Formula, Symmetry, System, lab value, Functional, Remark, Result
galena (PbS), Fm-3m, -, highest zone-centre phonon 65 cm⁻¹ (at 300 K), rVV10, without LO-TO splitting, highest Γ-point phonon frequency 61 cm-1
GaAl2B2N5, R3m, -, -, PET-OMat-S (machine-learned potential), -, K_0 221 GPa
Ca6S5Se, "C2/m, no. 12", -, -, r2SCAN, -, minimum first-shell distance around Ca 2.821 Å; maximum distance from Ca to its first-shell neighbors 2.916 Å
Ca2AsPS6, "R3, no. 146", -, -, LDA, -, theoretical band gap 2.14 eV
CaCo2SiGe, Fmm2, -, -, SevenNet-l3i5 (machine-learned potential), -, volume 15.6 A^3/atom
CuLa, "Cmcm, no. 63", -, -, WC, -, theoretical band gap 0.00 eV
MoVN2, "P-3m1, no. 164", -, -, LAK, -, theoretical band gap 0.00 eV
AlCuAu2, "P4/mmm, no. 123", -, -, AM05, -, average DOS within approximately ±0.2 eV of the Fermi level 0.267 states/eV per atom; average v_F 10.93 10⁵ m/s
Na5LiTePo2, Imm2, -, -, r2SCAN, -, mean interatomic distance between lithium and its 4 nearest neighbouring atoms 3.071 Å
AlCu2Ti, "F-43m, no. 216", -, -, PBEsol, without LO-TO splitting, highest Γ-point phonon frequency 352 cm-1
Al2GaNP2, "Imm2, no. 44", at 1.5 GPa, -, r2SCAN, -, "lowest ω_opt(Γ) (< 0 if imaginary) 145.9 cm-1; κ_l,avg (300 K) 29.33 W/(m·K); mean κ_lat of the monoisotopic crystal at T = 300 K 29.92 W/(m·K)"
CsScTe2, P63/mmc, -, -, HSEsol, -, volume 34.6 A^3/atom
MoVW2, "Fm-3m, no. 225", -, -, r2SCAN, -, crystal density 14.13 g/cm3; mean nearest-neighbor separation 2.698 Å; a-axis length 6.230 Å; average W-site bond length (8 nearest neighbors) 2.698 Å
BiGa2Sr, "P4/mmm, no. 123", on the lattice of SrSn2Bi, -, r2SCAN, doubtful, average v_F 6.355 10⁵ m/s
LaY2F3At6, Cm, -, -, MS2, doubtful: it includes the strain energy of another functional's geometry, enthalpy of formation -2.37 eV atom⁻¹
gallium(III) selenide, "Pbcn, no. 60", -, -, r2SCAN, -, average DOS within approximately ±0.4 eV of the Fermi level 0.287 states/eV per atom
PdPtTi4, "P4/mmm, no. 123", -, -, r2SCAN, -, crystal density 8.579 g/cm3; mean nearest-neighbor separation 2.730 Å; a-axis length 3.126 Å; cell parameter along the c axis 9.766 Å; average Pt-site bond length (8 nearest neighbors) 2.722 Å
CaGe2Zn2, "I4/mmm, no. 139", on the lattice of CaCu2Zn2, -, LDA, -, average DOS within approximately ±0.2 eV of the Fermi level 0.385 states/eV per atom
Ni2PdRu, "P4/mmm, no. 123", on the lattice of MnPdNi2, -, r²SCAN+rVV10, -, net spin moment 1.05 μB/atom
full-Heusler SnMnCo2, -, -, -, r2SCAN, without LO-TO splitting, highest Γ-point phonon frequency 249 cm-1
CaIrO3-type magnesium metagermanate, -, +2% biaxial strain in the (010) plane, -, PBEsol, -, strain energy per atom 9.773 meV per atom; mean in-plane stress σ_∥ (positive = tensile) 8.206 GPa
beryllium peroxide, "Pa-3, no. 205", -, -, AM05, -, lowest ω_opt(Γ) (< 0 if imaginary) 374.7 cm-1; mean clamped-ion dielectric constant 3.792; orientationally averaged refractive index in the long-wavelength limit 1.947; refractive index difference n_e − n_o 0.000
Ag2Nb3, "I4/mmm, no. 139", -, -, PBEsol, without LO-TO splitting, highest Γ-point phonon frequency 248 cm-1
SnCdNa2STe3, "Cm, no. 8", -, -, vdW-DF, doubtful: the gap is so narrow that the bands may be crossed or inverted, theoretical E_g^dir 0.256 eV
SnNiCdSe4, "I-4, no. 82", -, -, SCAN+rVV10, not the ground state, highest spin moment of any atom 1.255 μB
AlLiCs2Cl6, "Fm-3m, no. 225", -, -, PBEsol, -, enthalpy of formation -1.87 eV atom⁻¹
Lu3Li2NaS6, "C2/m, no. 12", -, -, DSH, -, theoretical band gap 3.80 eV
zinc-blende ZnS, -, "-3% biaxial strain in the (111) plane, other dimensions held", -, PET-MAD-S 1.6 (machine-learned potential), -, strain energy per atom 21.04 meV per atom; mean in-plane stress σ_∥ (positive = tensile) -6.155 GPa
Na4ZnSb2, R-3m, -, -, HSE06, -, theoretical E_g^dir 1.508 eV; harmonic average of the effective mass of holes over crystal directions 0.566 m_0
MgIn2ZrN4, I-42m, -, -, r2SCAN, -, lowest ω_opt(Γ) (< 0 if imaginary) 133.8 cm-1; mean clamped-ion dielectric constant 6.098; orientationally averaged refractive index in the long-wavelength limit 2.469; refractive index difference n_e − n_o 0.033
In2AlMgSr2, "Cm, no. 8", +0.75% uniaxial strain along [010], -, MS-PBEl, -, volume 29.6 A^3/atom
Au2RbPSe4, "I222, no. 23", -, -, HISS+SOC, -, lowest ω_opt(Γ) (< 0 if imaginary) 18.72 cm-1